Computed values

| Formula | Space group | Functional | V/N [Å3/atom] | measured |
|---|---|---|---|---|
| elpasolite K₂LiScF₆ | Fm-3m | r²SCAN | 13.4 | - |
| ZrSi2 | Fddd | r²SCAN | 16.6 | ZrSi2 (Cmcm): volume 16.79 Å³/atom (diffraction) |
| Sc4MgAgIn2 | R-3m | r²SCAN | 21.8 | - |
| Ba₃CdNb₂O₉ (barium cadmium niobate) | P-3m1 | r²SCAN | 14.6 | - |
| Sc3ZnAl3 | Imm2 | r²SCAN | 19.1 | - |
| Pt5Cu4Zn | P4/mmm | r²SCAN | 13.6 | - |
| HfTiC | Pmmn | r²SCAN | 14.8 | - |
| ZrFe4Cu | F-43m | r²SCAN | 13.6 | - |
| ZrRhIn5 | P4/mmm | r²SCAN | 21.6 | - |
| Ni6SbTe2 | I4mm | r²SCAN | 15.2 | - |
| NbNiCu | P-6m2 | r²SCAN | 13.1 | - |
| SrPuF5 | C2/c | r²SCAN | 14.7 | - |
| MgScVS₄ | Imma | r²SCAN | 20.4 | - |
| LaFe₂As₂ | I4/mmm | r²SCAN | 18.9 | - |
| Ti₅Ir₄Pt | P4/mmm | r²SCAN | 15.0 | - |
| K₂NaAgCl₄ | Imma | r2SCAN+rVV10 | 25.2 | - |
| YSc₂Zn₆ | P6/mmm | r²SCAN | 18.1 | - |
| Tl₃TbBi₂Te₆ | C2/m | r2SCAN+rVV10 | 34.7 | - |
| NiRhPt₂ | Cmmm | r²SCAN | 14.0 | - |
| Ni3Pt | Pmm2 | r²SCAN | 12.0 | - |
| MgAg₆In₂ | P4₂/mnm | r²SCAN | 18.4 | - |
| La₂Ir₅B₄ | Fmmm | r²SCAN | 14.5 | - |
| MgTiPdIn | P4mm | r²SCAN | 18.2 | - |
| Sr₂TbPaP₄ | P2/m | r2SCAN+rVV10 | 25.7 | - |
| Fe(NH₃)₂PO₄ | Pnma | r2SCAN+U | 8.8 | - |
| Cs₄TlPu₃O₁₂ | I4/mmm | r2SCAN+U | 18.2 | - |
| Mg₂Ag₇Sn₂Bi | Cmmm | r²SCAN | 20.6 | - |
| LiTl₂PaTe₄ | P2/m | r2SCAN+rVV10 | 32.9 | - |
| Rb₂CdGaSb₂ | Ibam | r2SCAN+rVV10 | 33.5 | - |
| Na2Hg2OsO6 | C2/m | r²SCAN | 16.0 | - |
| Bi₂ZnPtO₆ | P2₁/c | r²SCAN | 12.7 | - |
| C₁₀H₁₁N₃O₃ | Cc | r2SCAN+rVV10 | 8.8 | - |